formula	space group	system	theory	remark	result	experiment
ZnO	F-43m	-	hybrid DFT (HSE06)	-	computed maximum gap around the Fermi energy 2.381 eV; computed energy gap between occupied and unoccupied states 2.381 eV	band gap = 3.27 eV (zinc blende)
Mg2Ni3O8	No. 12	substitutional cobalt on the nickel site (site 1 of 2), 1 out of 6	hybrid DFT (HSE06)	-	computed maximum gap around the Fermi energy 2.472 eV; computed energy gap between occupied and unoccupied states 2.472 eV; total spin magnetic moment of the cell 1 μ_B; maximum local spin moment 0.977 μ_B	-
kawazulite (Bi2Te2Se)	-	substitutional cadmium on the bismuth site, 1 out of 14	r2SCAN+D3(BJ)	-	computed maximum gap around the Fermi energy 0.771 eV; computed energy gap between occupied and unoccupied states 0.000 eV	undoped Bi2Te2Se (R-3m): band gap = 0.3 eV
Sn5S8Se2	P-3m1	As substituting for S (site 3 of 4), 1 in 24	DD-r2SCANH	-	computed maximum gap around the Fermi energy 1.024 eV; computed energy gap between occupied and unoccupied states 1.024 eV; total spin magnetic moment of the cell 1 μ_B; maximum local spin moment 0.411 μ_B	undoped SnS1.6Se0.4 (alloy, P-3m1): optical gap = 1.9 eV (300 K, piezoreflectance)
TiSi6C7	No. 44	-	optB88-vdW	-	computed maximum gap around the Fermi energy 1.503 eV; computed energy gap between occupied and unoccupied states 1.503 eV	-
In2GaN3	No. 146	substitutional germanium on the gallium site (site 2 of 2), 1 out of 8	hybrid DFT (HSE06)	-	computed maximum gap around the Fermi energy 1.025 eV; computed energy gap between occupied and unoccupied states 0.000 eV	-
Mo4S7Se	No. 156	-	HSE06@PBE	-	computed maximum gap around the Fermi energy 1.164 eV; computed energy gap between occupied and unoccupied states 1.164 eV	-
Cd5HgS3Se3	No. 8	neutral antisite mercury on the cadmium sublattice (site 2 of 5), cell size N_atoms = 36	hybrid DFT (HSE06)	-	computed maximum gap around the Fermi energy 1.342 eV; computed energy gap between occupied and unoccupied states 1.342 eV	-
w-indium mononitride	-	-	M05-2X	-	computed maximum gap around the Fermi energy 3.820 eV; computed energy gap between occupied and unoccupied states 3.820 eV	band gap = 0.68 eV (300 K, direct)
InGa6As4Sb3	No. 1	-	PBE0+SOC	-	computed maximum gap around the Fermi energy 0.953 eV; computed energy gap between occupied and unoccupied states 0.953 eV	-
BaAl2O4 (barium aluminum oxide)	No. 182	-	hybrid DFT (HSE06)	-	computed maximum gap around the Fermi energy 5.613 eV; computed energy gap between occupied and unoccupied states 5.613 eV	BaAl2O4 (P63): band gap = 5.8 eV (approximate)
Rb3MgH5	I4/mcm	Sb substituting for Mg, 1 in 4	DD-r2SCANH	-	computed maximum gap around the Fermi energy 3.171 eV; computed energy gap between occupied and unoccupied states 3.171 eV; total spin magnetic moment of the cell 1 μ_B; maximum local spin moment 0.254 μ_B	-
monoclinic WO3	P21/c	Sn substituting for W (site 1 of 2), 1 in 8	HISS	doubtful	computed maximum gap around the Fermi energy 2.023 eV; total spin magnetic moment of the cell 2 μ_B; maximum local spin moment 0.660 μ_B	undoped WO3 (P21/c): band gap = 2.8 eV (approximate)
LiRuF6	No. 149	neutral interstitial helium, cell size N_atoms = 24	hybrid DFT (HSE06)	-	computed maximum gap around the Fermi energy 3.440 eV; computed energy gap between occupied and unoccupied states 3.440 eV; total spin magnetic moment of the cell 9 μ_B; maximum local spin moment 2.274 μ_B	-
InGa2Al4N7	No. 160	neutral vacancy on the nitrogen sublattice (site 4 of 7), cell size N_atoms = 42	r2SCAN+D3(BJ)-ATM	-	computed maximum gap around the Fermi energy 0.888 eV; computed energy gap between occupied and unoccupied states 0.210 eV	-
Ga2AsSb	No. 122	substitutional selenium on the arsenic site, 1 out of 8	hybrid DFT (HSE06)	-	computed maximum gap around the Fermi energy 0.730 eV; computed energy gap between occupied and unoccupied states 0.000 eV	undoped GaAs0.5Sb0.5 (alloy, F-43m): band gap = 0.81 eV
SrGeF6 (strontium hexafluorogermanate)	No. 148	neutral interstitial copper, cell size N_atoms = 32	hybrid DFT (HSE06)	doubtful	computed maximum gap around the Fermi energy 2.860 eV	-
ilmenite-type ZnSiO3	R-3	-	hybrid DFT (HSE06)	-	computed maximum gap around the Fermi energy 5.929 eV; computed energy gap between occupied and unoccupied states 5.929 eV	-
Ba4AgAuO6	No. 63	substitutional phosphorus on the oxygen site (site 3 of 3), 1 out of 12	hybrid DFT (HSE06)	doubtful	computed maximum gap around the Fermi energy 1.558 eV; total spin magnetic moment of the cell 0.000 μ_B; maximum local spin moment 0.000 μ_B	-
YSc2In3N6	No. 123	substitutional zirconium on the yttrium site, 1 out of 4	hybrid DFT (HSE06)	doubtful	computed maximum gap around the Fermi energy 0.928 eV	-
InGaSe3	No. 12	-	HSE06+D3(BJ)	-	computed maximum gap around the Fermi energy 1.468 eV; computed energy gap between occupied and unoccupied states 1.468 eV	-
half-Heusler TiIrAs	-	-	hybrid DFT (HSE06)	-	computed maximum gap around the Fermi energy 1.548 eV; computed energy gap between occupied and unoccupied states 1.548 eV	-
SrAl2O4 (strontium monoaluminate)	No. 173	substitutional phosphorus on the oxygen site (site 2 of 4), 1 out of 24	RS-DDH	doubtful	computed maximum gap around the Fermi energy 3.938 eV	undoped SrAl2O4 (P21): band gap = 6.5 eV
SnSb2Te4	No. 166	substitutional sulfur on the tellurium site (3-fold site), 1 out of 16	hybrid DFT (HSE06)	-	computed maximum gap around the Fermi energy 0.631 eV; computed energy gap between occupied and unoccupied states 0.631 eV	-
CdZnTe2	Cm	Hg substituting for Cd (site 3 of 4), 25% Hg	hybrid DFT (HSE06)	-	computed maximum gap around the Fermi energy 1.460 eV; computed energy gap between occupied and unoccupied states 1.460 eV	-
La2Si2O7 (lanthanum pyrosilicate)	No. 12	substitutional sulfur on the oxygen site (site 1 of 3), 1 out of 21	DFT (PBEsol)	-	computed maximum gap around the Fermi energy 4.068 eV; computed energy gap between occupied and unoccupied states 4.068 eV	-
LiNbO3-type zinc metagermanate	No. 161	-	r2SCAN0	-	computed maximum gap around the Fermi energy 4.884 eV; computed energy gap between occupied and unoccupied states 4.884 eV	-
Ge4SSeTe2	No. 160	-	rev-vdW-DF2	-	computed maximum gap around the Fermi energy 0.345 eV; computed energy gap between occupied and unoccupied states 0.345 eV	-
MgTiO3 (magnesium titanium trioxide)	No. 2	-	DD-RSH-CAM	-	computed maximum gap around the Fermi energy 7.619 eV; computed energy gap between occupied and unoccupied states 7.619 eV	MgTiO3 (R-3): band gap = 3.7 eV (298 K)
SnSi5C6	P-4m2	Bi substituting for Sn, 1 in 4	hybrid DFT (HSE06)	-	computed maximum gap around the Fermi energy 1.822 eV; computed energy gap between occupied and unoccupied states 0.000 eV	-
Y2ScInN4	Pmm2	P substituting for N (next to 3 In, 2 Sc and 1 Y), 1 in 16	MS1	-	computed maximum gap around the Fermi energy 0.717 eV; computed energy gap between occupied and unoccupied states 0.717 eV	-
GeSi5N8	No. 82	-	DD-r2SCANH	-	computed maximum gap around the Fermi energy 6.080 eV; computed energy gap between occupied and unoccupied states 6.080 eV	-